Simulation summary

brownmillerite Co2O5Sr2 [#46] by PBE => magnetic moment 0.1 μB/atom
orthorhombic nickel orthovanadate [#64] by revPBE+D3 (remark: D3 may have made this false; in its own antiferromagnetic order) => magnetic moment 0.0 μB/atom
tetragonal La5Si3 [#140] by vdW-DF2 => magnetic moment 0.0 μB/atom
C40 tantalum disilicide [#181] by rVV10 => magnetic moment 0.0 μB/atom
L12 FePd3 by r2SCAN+D4 => magnetic moment 1.1 μB/atom; vs measured: net moment 1.1 μB/atom (reduced to 0 K, by magnetic induction measurements)
orthorhombic YFeO3 [Pnma] by r2SCAN0 (remark: in its own antiferromagnetic order) => magnetic moment 0.0 μB/atom
Fe2P [P-62m] by B3LYP (remark: in its own antiferromagnetic order) => magnetic moment 0.0 μB/atom; vs measured: saturation moment per atom 0.98 μB (single crystal, 4.2 K, magnetization along the principal axes)
TiOBr [Pmmn] by HSE06 (remark: in its own antiferromagnetic order) => magnetic moment 0.0 μB/atom
α-cobalt [#194] by BLYP => magnetic moment 1.6 μB/atom; vs measured: saturation moment per atom 1.7 μB (0 K)
monoclinic BrFeO5Te2 [#14] by revPBE (remark: it relaxed far from the starting structure; in its own antiferromagnetic order) => magnetic moment 0.0 μB/atom
α-Sm [R-3m] by vdW-DF-cx (remark: 4f moments left out) => magnetic moment 0.0 μB/atom
cubic HoIr [#221] by revPBE (remark: 4f moments left out) => magnetic moment 0.0 μB/atom